Simulation summary

Cd$_2$Zn$_3$S$_2$Te$_3$ (R3m, rhombohedral) by HSE06 => calculated smallest direct gap 0.979 eV
MgGeS$_3$ (Pnma, orthorhombic) by r2SCANh => calculated smallest direct gap 1.163 eV, median energy of the optical transitions 4.163 eV
SiGeO$_4$ (P2$_1$, monoclinic) by HSE06 => calculated smallest direct gap 5.885 eV
PbZn$_3$S$_2$Se$_2$ (Cmm2, orthorhombic) by HSE06 => calculated smallest direct gap 2.548 eV, hole mass (harmonic mean over directions) 0.722 m_e
Sb$_2$Se$_2$Te (R$\bar{3}$m, rhombohedral), uniaxially strained by +2% along [0001], zero transverse strain by B3LYP+SOC => calculated smallest direct gap 1.107 eV
Lu$_2$S$_2$Te (P$\bar{3}$m1, trigonal) by mTASK => calculated smallest direct gap 3.453 eV
Pb$_4$SnSe$_2$Te$_3$ (Imm2, orthorhombic), under biaxial strain of +3% in the (010) plane by HSE06 => calculated smallest direct gap 0.927 eV, energy relative to the unstrained cell 12.45 meV/atom, mean in-plane stress, positive in tension 1.994 GPa
Na$_2$SrBe$_2$F$_8$ (R$\bar{3}$m, rhombohedral), sheared by +3.6% between the [11$\bar{2}$0] and [1$\bar{1}$00] axes by HSE06 => calculated smallest direct gap 9.510 eV, energy relative to the unstrained cell -3.611 meV/atom, shear stress 0.498 GPa
Ga$_7$AlS$_8$ (P3m1, trigonal), under biaxial strain of +1% in the (0001) plane by r2SCAN0 => calculated smallest direct gap 3.525 eV
ZrSHCl (R3m, rhombohedral) by HSE06+D3(BJ) => calculated smallest direct gap 3.162 eV, hole mass (harmonic mean over directions) 0.834 m_e
cubic gallium nitride, -1.6% uniaxial deformation along [110] by HSE06 => calculated smallest direct gap 3.036 eV, hole mass (harmonic mean over directions) 0.448 m_e, energy relative to the unstrained cell 2.870 meV/atom, uniaxial stress, positive in tension -5.001 GPa; vs lab value: unstrained GaN (F-43m): band gap 3.28 eV; unstrained GaN (P63mc): hole mass 0.6 m_e (density-of-states)
Pb3Hg2S4Se (I-4m2), on the lattice of Cd3Hg2S4Se by PBEsol => calculated smallest direct gap 0.482 eV
Mg4Zn3O7 (R-3m) by HSEsol => calculated smallest direct gap 4.154 eV
InGa4Al2As7 (R3m) by r2SCAN => calculated smallest direct gap 0.756 eV
Be$_2$Hg$_2$Se$_3$Te (Cm, monoclinic) by HSE06 => calculated smallest direct gap 0.195 eV
C$_{10}$H$_8$N$_2$S$_2$ (P2$_1$/c, monoclinic), under 3 GPa by DSH => calculated smallest direct gap 4.630 eV
LiGaSe2 (I-42d) by HSE06 => calculated smallest direct gap 3.188 eV, hole mass (harmonic mean over directions) 0.475 m_e; vs lab value: band gap 3.4 eV (powder, optical band gap)
BaSr$_2$Mg$_3$O$_6$ (C2, monoclinic) by r2SCAN+rVV10 => calculated smallest direct gap 3.789 eV
bismuth trifluoride (BiF$_3$) (P6$_3$/mmc, hexagonal), under 10 GPa by r2SCANh => calculated smallest direct gap 6.974 eV, median energy of the optical transitions 9.621 eV
tetragonal SZO, under 3 GPa by HSE06 => calculated smallest direct gap 5.382 eV
SO2 (P42/mbc) by HSE06+D3(BJ) => calculated smallest direct gap 6.060 eV, median energy of the optical transitions 10.68 eV
Tl$_6$OSe$_2$ (P$\bar{3}$m1, trigonal) by HSE06 => calculated smallest direct gap 1.081 eV, hole mass (harmonic mean over directions) 0.546 m_e
AgS$_2$TaO$_7$ (Cmcm, orthorhombic), under biaxial strain of +1.6% in the (100) plane by optB88-vdW => calculated smallest direct gap 2.283 eV
C$_{10}$H$_8$BrNO$_2$S (P$\bar{1}$, triclinic) by HSE06+D3 => calculated smallest direct gap 4.777 eV
copper selenophosphate (Cu$_3$PSe$_4$) (Pmn2$_1$, orthorhombic), under biaxial strain of -1% in the (001) plane by PBEsol+D3(BJ) => calculated smallest direct gap 0.234 eV; vs lab value: unstrained Cu3PSe4 (Pmn21): band gap 1.4 eV (powder, 295 K, diffuse reflectance)
C$_{17}$H$_{15}$NO$_4$ (P1, triclinic) by PBEsol+D3(BJ) => calculated smallest direct gap 2.376 eV
Lu$_2$OS$_2$ (P2$_1$/c, monoclinic) by PBE0 => calculated smallest direct gap 4.652 eV
CuAlSSe (I2$_1$2$_1$2$_1$, orthorhombic) by MGGAC => calculated smallest direct gap 2.174 eV
IrPt$_2$AgO$_6$ (R3, rhombohedral) by HSE06 => calculated smallest direct gap 0.787 eV
BeAg2SnTe3S (P1) by r2SCANh => calculated smallest direct gap 1.369 eV, median energy of the optical transitions 4.549 eV
C13H9BrN2O2Se (P21/c) by HISS+SOC => calculated smallest direct gap 2.603 eV
Zn2SnGeW2O12 (P-3) by evGW0@r2SCAN => calculated smallest direct gap 4.223 eV